DFT results

Calculations on Sr3La2Al2O9 (I4/mmm) with r2SCAN meta-GGA yield a formation energy of -3.37 eV atom⁻¹.
With r2SCAN meta-GGA, we obtain for Pd6Au2B (Fm-3m) a formation energy of -0.21 eV atom⁻¹.
Calculations on hexagonal Hf₂Co₃Si (P6₃/mmc) with r2SCAN meta-GGA yield a formation energy of -0.52 eV atom⁻¹.
Calculations on CsYNb2O7 (Amm2) with r2SCAN meta-GGA yield a formation energy of -3.03 eV atom⁻¹.
With r2SCAN meta-GGA, we obtain for hexagonal Hf₂V₃Ga (P6₃/mmc) (NSP calculation) a formation energy of -0.21 eV atom⁻¹.
With r2SCAN+rVV10, we obtain for orthorhombic CuMnI₃ (C222₁) a magnetic moment per atom of 0.00 Bohr magnetons per atom.
Calculations on cubic CsSnCl3 (Pm-3m) with G0W0@r2SCAN yield a computed minimum direct gap minus fundamental gap from G0W0, excluding exciton binding of 0.00 eV.
Calculations on rhombohedral Cs₂Pd₃ZrF₁₂ (R3̄m) with r2SCAN meta-GGA yield a formation energy of -2.49 eV atom⁻¹.
With HSE06 hybrid DFT, we obtain for orthorhombic MoSb₂O₆ (Fmm2) a computed E_gap of 3.08 eV.
With r2SCAN+U+rVV10, we obtain for orthorhombic Tl₂CuMnCl₆ (Cmmm) a mass per unit volume of 5.29 g/cm³, an E_hull (compound itself excluded from the hull) of 14 meV atom⁻¹ and a density of states at the Fermi level of 0.16 per eV per atom.
Calculations on tetragonal KAlO₂ (P4₁2₁2) with HSE06 hybrid DFT yield a computed E_gap of 5.55 eV.
Calculations on tetragonal HfFeInAl₄ (P4/mmm) with r2SCAN meta-GGA yield a mass per unit volume of 6.41 g/cm³, an E_coh of 4.23 eV atom⁻¹ and a density of states at the Fermi level of 0.44 per eV per atom.
With GGA-PBE, we obtain for NbFe6Ge4Si2 (P6/mmm) a computed E_gap of 0.00 eV.
Calculations on terlinguaite (Hg₂OCl) with GGA-PBE yield a formation energy of -0.43 eV atom⁻¹.
With r2SCAN meta-GGA, we obtain for 1T-Li₂NiO₂ a formation energy of -1.65 eV atom⁻¹.
With r2SCAN meta-GGA, we obtain for hexagonal HfCoSn (P6̄2m) a bulk modulus of 149 GPa.
With GGA-PBE, we obtain for tetragonal HoCo₄B₄ (P4₂/nmc) a formation energy of -0.51 eV atom⁻¹.
Calculations on elpasolite Cs₂NaInCl₆ with HSEsol yield a cell volume per atom of 28.8 Å³ per atom.
Calculations on monoclinic SrSeO₃ (P2₁/c) with GGA-PBE yield a cell volume per atom of 16.8 Å³ per atom. In the lab, SrSeO3 (P21/m) shows a volume of 15.29 Å³/atom (295 K, diffraction).
With optB86b-vdW, we obtain for rhombohedral BiHg₃O₄I (R3) a computed E_gap of 1.47 eV.
Calculations on monoclinic Ba₈Mn₁₃Pd₃O₄₀ (P2/m) with HSE06 hybrid DFT yield a mass per unit volume of 5.57 g/cm³.
Calculations on tetragonal ordered GaSb₀.₅As₀.₅ (I4̄2d) with an optimally tuned hybrid with spin-orbit coupling yield a computed E_gap of 0.88 eV. Measurements on GaSb0.5As0.5 (alloy, F-43m) find a band gap of 0.81 eV.
With r2SCAN+rVV10, we obtain for cubic Cs₂LiLuF₆ (Fm3̄m) a formation energy of -3.63 eV atom⁻¹.
With r2SCAN+U, we obtain for MnTaO4 (P2/c) a magnetic moment per atom of 0.67 Bohr magnetons per atom.